The (010) surface plane of LaCrSe3 (lanthanum chromium selenide) [Pnma] (film 3.9 angstroms in thickness) was studied in DFT-r2SCAN (remark: doubtful: so small a gap may close between the k-points), where its theoretical bandgap energy equals 0.08 eV.
Within r2SCAN+rVV10, Ga substituting for Al in Sc6Al2N [Fm-3m] (1 in 8) is found to have a substitution energy of -0.38 eV.
The (100) surface of TaMoSi [Pnma] (3.4 Å film) was studied in DFT-r2SCAN, where its workfunction equals 3.76 eV.
The (100) surface plane of TiTa8 intermetallic [I4/mmm] (film 4.9 angstroms in thickness) was studied in HSEsol, where its workfunction equals 3.79 eV.
Within DFT-PBEsol, TaV2Co5 [Cmmm] is found to have a mean interatomic distance between tantalum and its 12 nearest neighbouring atoms of 2.603 Å.
A 2D sheet of Mo2S3Te [C2/m] (number of layers: 2) was studied in HSE12s, where its CBM effective mass equals 0.59 m_0.
Bi substituting for Ga in rock-salt GaN [Fm-3m] (1 in 27) was studied in DFT-r2SCAN, where its unit cell dimension a equals 4.264 Å, its mean dopant-site bond length (CN = 6) equals 2.295 Å and its change in average atomic volume equals 3.396 %.
When undoped CaMoO4 (I41/a) is measured, the band gap is 4.76 eV (single crystal, optical absorption edge). Lu substituting for Ca in scheelite-type CaMoO4 [I41/a] (25% Lu) was studied in LC-ωPBE (remark: doubtful: the cells may be in different spin or electronic states, so their differences needn't come from the stated change), where its theoretical largest gap near E_F equals 6.918 eV.